Computed values

AM05 run on WPt3In2 [P4/mmm] finished: V/N = 16.4 Å3/atom
SevenNet-l3i5 (machine-learned potential) run on L10 CoPt, -2% uniaxial strain parallel to [001] finished: V/N = 13.5 Å3/atom [measured: unstrained CoPt (P4/mmm): volume = 13.34 Å³/atom (diffraction)]
HSE06+D3(BJ) run on monoclinic Ga₂S₅ [C2/m, No. 12] finished: calculated energy band gap = 2.11 eV
CHGNet 0.3.0 (machine-learned potential) run on tetragonal CuPd₅Ti₂ [I4/mmm, No. 139], (001) in-plane biaxial strain of -3.6%, no out-of-plane cell relaxation (remark: without LO-TO splitting) finished: highest Γ-point phonon frequency = 257 cm^-1